With PBEsol, we obtain for V2Tl (space group I4/mmm) a heat of formation of 0.23 eV atom⁻¹.
With r2SCAN-L, we obtain for WTiMo2Te8 (space group Pmm2) a theoretical band-gap energy of 0.00 eV.
With r2SCAN, we obtain for Cs2Sn2Br3Cl2I (space group Amm2) (remark: doubtful: the cell and its end members may not have kept one structure) a mixing energy relative to Cs$_{2}$Sn$_{2}$Cl$_{5}$I and Cs$_{2}$Sn$_{2}$Br$_{5}$I in the Amm2 structure of 3.702 meV atom⁻¹.
Calculations on Mn3Rh (space group Pm-3m) with HSE12 yield a theoretical band-gap energy of 0.00 eV.
With r2SCAN, we obtain for B$_{5}$N$_{3}$PAs (space group Imm2) (+0.75% shear strain between [001] and [100]) a min. optical phonon freq. at Γ (imag. as negative) of 182.5 cm-1.
With MACE-MPA-0 (machine-learned potential), we obtain for Ba$_{2}$LaZrO$_{6}$ (space group C2/m) (-2.4% uniaxial strain along [010]) a volume of 17.2 Å3/atom.
Calculations on germanium(II) sulfide (GeS) (space group P3m1) with rVV10 (remark: without LO-TO splitting) yield a highest phonon wavenumber at q = 0 (without LO–TO splitting) of 325 cm-1.
Measurements on unstrained InS (Pnnm) find a volume of 23.29 Å³/atom (diffraction). Calculations on indium(II) sulfide (InS) (space group R$\bar{3}$m) (-1% biaxial strain in the (0001) plane) with rev-vdW-DF2 yield a volume of 26.4 Å3/atom.
Calculations on BeLi$_{2}$Cl$_{4}$ (space group I$\bar{4}$2m) with PBEsol yield a Voigt–Reuss–Hill shear modulus of 6.93 GPa, an isotropic Young's modulus in the Voigt–Reuss–Hill (VRH) scheme of 18.38 GPa, an elastic stiffness c11 of 23.18 GPa, an elastic stiffness c12 of 11.30 GPa and an elastic stiffness c13 of 16.88 GPa.
With LDA, we obtain for TiZn$_{2}$Sb (space group I$\bar{4}$m2) (on the lattice of ZrZn2Sb) a DOS within ~0.2 eV of E$_{F}$ of 0.548 states/eV per atom and an average v$_{F}$ of 3.635 10⁵ m/s.
Calculations on Ca2ZnCd3Ga2Al2 (space group C2) (+2.25% shear strain between [001] and [010]) with LDA yield a DOS within ~0.2 eV of E$_{F}$ of 0.341 states/eV per atom.
Calculations on PbMn$_{2}$O$_{6}$ (space group P$\bar{3}$1m) with HSE06 (remark: not the ground state) yield a net magnetization of 0.67 μB/atom.
Calculations on ZrPt$_{2}$S$_{2}$Te$_{4}$ (space group P3m1) with r2SCAN+rVV10 yield a cell parameter a of 3.842 Å, a cell length c of 17.03 Å, a mass density of 8.053 g/cc, a mean nearest-neighbour distance of 2.668 Å, a shortest Zr–neighbor distance in the first coordination shell of 2.882 Å and a longest Zr–X distance (X = first-shell neighbor) of 2.882 Å.
Calculations on YTiCu (space group P4/nmm) with PBEsol yield a min. optical phonon freq. at Γ (imag. as negative) of 115.8 cm-1.
With r2SCAN, we obtain for SnGeS$_{4}$ (space group Pc) an ε$_{∞}$ (isotropic average) of 5.346 and a directionally averaged long-wavelength refractive index of 2.312.
Calculations on Tl2SnTe (space group I-42d) with LDA yield a volume of 37.5 Å3/atom.